formula	symmetry	case	observed	theory	remark	result
ScCoPtGa	F-43m	-	-	PET-OMat-S (machine-learned potential)	-	formation energy per atom -0.70 eV atom⁻¹
Fe4Co3	I4/mmm	-	-	DFT (PBEsol)	-	net magnetic moment μ 2.26 μB/atom
PtIn2	Fm-3m	Ru_Pt defect, sublattice concentration 1/8	-	r2SCAN meta-GGA	-	density of electronic states g(E) within roughly 0.4 eV on either side of the Fermi level 0.405 states/eV per atom
AgAuIn2O4	P2/m	-	-	HSE06 hybrid DFT	-	orientationally averaged effective hole mass (harmonic average) 0.507 m_0; AgInO2–AuInO2 mixing energy (R-3m endmembers as reference) -14.62 meV per atom
BaAu2GaAl(100) slab	P4/nmm	thickness t = 9.2 Å	-	r2SCAN+SOC	-	workfunction 3.47 eV
zircon-type yttrium orthovanadate	-	-	volume = 13.28 Å³/atom (diffraction)	MS2	-	volume 13.4 Å³ per atom
Mo2PtC(10-10) slab	P-3m1	thickness t = 5.0 Å	-	HSE12s	doubtful	density of electronic states g(E) within roughly 0.2 eV on either side of the Fermi level 0.530 states/eV per atom
CoPd2GeSb7	P1	-	-	r2SCAN meta-GGA	-	theoretical density 7.895 g/cm3; mean distance to the closest neighbouring atom 2.566 Å; a-axis length 5.538 Å; b lattice parameter 6.492 Å; length of lattice vector c 7.472 Å; mean nearest-neighbour distance of Sb 2.593 Å
Y2VO5	C2/c	-	-	r2SCAN+rVV10	-	theoretical widest gap in the density of states around E_F 2.668 eV; theoretical energy separation between the highest filled and lowest empty states 0.698 eV
GaAl2P3	Cc	-	-	GFN1-xTB (tight binding)	-	volume 21.8 Å³ per atom
Rb2UO4 (rubidium uranate)	I4/mmm	-	-	HSE06 hybrid DFT	-	theoretical widest gap in the density of states around E_F 3.806 eV; theoretical energy separation between the highest filled and lowest empty states 3.806 eV
Pb8Sn2S8TeSe	Amm2	-	-	PET-MAD-S 1.6 (machine-learned potential)	-	volume 28.0 Å³ per atom
Cr3Pd7(110) slab	C2/m	thickness t = 14.9 Å	-	r2SCAN+rVV10	not the ground state	density of electronic states g(E) within roughly 0.2 eV on either side of the Fermi level 0.994 states/eV per atom; electron spin polarization in an energy window around E_F 67.37 %; largest atomic spin magnetic moment 3.743 μB
Zr2Ta3Si4(010) slab	P21/c	thickness t = 10.2 Å	-	r2SCAN meta-GGA	-	surface energy per unit area 2.64 J m-2
Lu2PbCl2	R-3m	-	-	TM	-	density of electronic states g(E) within roughly 0.2 eV on either side of the Fermi level 0.216 states/eV per atom
La3BiO	R-3m	Ge_Bi defect, sublattice concentration 1/7	-	HSE12	-	density of electronic states g(E) within roughly 0.4 eV on either side of the Fermi level 0.765 states/eV per atom